Calculated properties

tin(II) telluride (R-3m), biaxially strained by -0.75% in the (0001) plane
functional: HSE06
theoretical band gap: 0.00 eV
expt.: unstrained SnTe (rock salt): band gap 0.18 eV (300 K, direct)

NaSrScF6 (P312)
functional: DD-r²SCANH
theoretical band gap: 13.03 eV

HfZrCSe (P6_3mc), same cell size and shape as HfZrCS
functional: HSE06
theoretical band gap: 0.00 eV

SrAl2Ge2O8 (P-3)
functional: HSE06
theoretical band gap: 5.73 eV

SrLuZn2Si2 (P-3m1)
functional: HSE06
theoretical band gap: 0.00 eV

L21 TaFe2Al, at 8 GPa
functional: r2SCAN
theoretical band gap: 0.73 eV

Fe3GaSn2 (P6/mmm)
functional: HSE12
theoretical band gap: 0.00 eV

LaScSe2O2 (Aea2)
functional: r²SCAN+D3(BJ)-ATM
theoretical band gap: 0.68 eV

B3N2P (I-4m2)
functional: GW (G0W0 from PBE)
theoretical band gap: 2.16 eV

orthorhombic perovskite magnesium titanate
functional: HSE06
theoretical band gap: 4.04 eV
expt.: MgTiO3 (geikielite, R-3): band gap 3.7 eV

silver tungsten sulfide (I-42m), +3% axial strain along [100] at fixed cross-section
functional: GLLB-SC
theoretical band gap: 1.94 eV

CdAlSbSe (R3m), biaxially strained by -1% in the (0001) plane
functional: GW (G0W0 from HSE06)
theoretical band gap: 1.57 eV

BeCdZn2Te4 (P-4m2)
functional: HSE06
theoretical band gap: 2.26 eV

ZnHg4SSeTe3 (Cm), same cell size and shape as CdHg4SSeTe3
functional: HSE06
theoretical band gap: 0.00 eV

Rb2PbCl6 (P-3m1), on the lattice of Cs2PbCl6
functional: mBEEF
theoretical band gap: 1.73 eV

cadmium aluminum selenide (I-42m), same cell size and shape as CuAl2Se4
functional: AM05
theoretical band gap: 1.88 eV
expt.: unstrained CdAl2Se4 (I-4): band gap 3.08 eV (13 K, optical energy gap)

LaTeCl (Pnma)
functional: SCAN
theoretical band gap: 1.25 eV

MgGe4O9 (C2)
functional: LDA
theoretical band gap: 2.70 eV

La2Ge2S (R-3m)
functional: GAM
theoretical band gap: 0.00 eV

ordered Ir3Si0.5Ge0.5 (I-42m), under uniaxial strain of +2.25% in the [001] direction
functional: LDA
theoretical band gap: 0.00 eV

barium sulfate (I4_1/amd)
functional: AM05
theoretical band gap: 5.52 eV

WTaNbAl9 (Fmm2)
functional: r2SCAN
theoretical band gap: 0.00 eV

CsTlCu2Br4 (I222)
functional: PBEsol
theoretical band gap: 2.55 eV

Ca2SbI (R-3m), same cell size and shape as Pb2SbI
functional: M11
theoretical band gap: 6.07 eV

In3N2As (P3m1)
functional: HSE06
theoretical band gap: 0.00 eV

SrPdTe (F-43m), same cell size and shape as CaPdTe
functional: PBEsol
theoretical band gap: 0.57 eV

GaAl3As3Sb (P3m1), (0001) biaxial strain, ε∥ = +2.4%, ε⊥ = 0
functional: MS2
theoretical band gap: 0.45 eV

YTiN2 (C2/m)
functional: PBEsol+DMFT
theoretical band gap: 0.00 eV

Pt3In4 (R-3m)
functional: HISS
theoretical band gap: 0.00 eV

VAu (Pmma), same cell size and shape as VPt
functional: PBEsol
theoretical band gap: 0.00 eV

LiTlZrF6 (P312)
functional: BEEF-vdW
theoretical band gap: 5.57 eV

TiNi2P2 (P-3m1)
functional: HSE06
theoretical band gap: 0.00 eV